compound & symmetry & case & experimental value & functional & remark & theoretical smallest direct gap [eV] \\
\hline
Pb2HfTiSe6 & Pmm2 & - & - & B3LYP & - & 1.687 \\
monoclinic yttrium scandium aluminum nitride YSc3AlN5 & Cm, No. 8 & - & - & LDA & - & 0.794 \\
monoclinic In5P3As2 & Cm, No. 8 & - & In5P3As2 (alloy, F-43m): band gap 0.93 eV (film, 4 K, photoluminescence) & HSE & - & 0.924 \\
orthorhombic barium yttrium indium selenide Ba2YInSe5 & Cmc2_1, No. 36 & under biaxial strain of +0.5% in the (001) plane & unstrained Ba2YInSe5 (Cmc21): band gap 2.31 eV (powder, diffuse reflectance) & r²SCAN & - & 1.601 \\
tetragonal barium selenide BaSe3 & P-42_1m, No. 113 & under biaxial strain of +1.5% in the (001) plane & unstrained BaSe3 (P-421m): smallest direct gap 1.7 eV (powder, optical absorption edge) & r²SCAN & - & 1.369 \\
orthorhombic barium chloride BaCl2 & Pnma, No. 62 & under biaxial strain of -1.2% in the (001) plane & - & HSE06@PBE & - & 6.228 \\
rhombohedral indium aluminum oxide InAlO3 & R3c, No. 161 & under biaxial strain of +3% in the (11-20) plane & - & HSE & - & 3.898 \\
YIn2Cu3O6 & C2/m & - & - & HSE & - & 2.408 \\
ZnSiN2 & R3m & at 5 GPa & - & PBE0@PBE & - & 3.106 \\
triclinic Al2Ge4O11 & P-1, No. 2 & - & - & PBEsol+D3(BJ) & - & 2.303 \\
trigonal yttrium scandium indium nitride YScInN3 & P3m1, No. 156 & under +4.5% shear between [11-20] and [1-100] & - & GGA-PBEsol & - & 1.806 \\
trigonal Mo2Se3Te & P3m1, No. 156 & +2.4% (0001) biaxial strain, out-of-plane dimension fixed & Mo2Se3Te (alloy, P63/mmc): optical gap 1.42 eV (1 layer, photoluminescence peak) & HSE06@PBE & - & 1.140 \\
PtAsF & P3m1 & at 2 GPa & - & HSE & - & 2.087 \\
Cd5ZnTe6 & C2/m & - & - & mBJ & doubtful: the gap is so narrow that the bands may be crossed or inverted & 0.362 \\
orthorhombic Ge4SSe3 & Pmc2_1, No. 26 & under uniaxial strain of -2% in the [100] direction & - & LDA & - & 0.804 \\
orthorhombic InBAsP & Pmn2_1, No. 31 & under biaxial strain of -2.4% in the (001) plane & - & GLLB-SC & - & 0.735 \\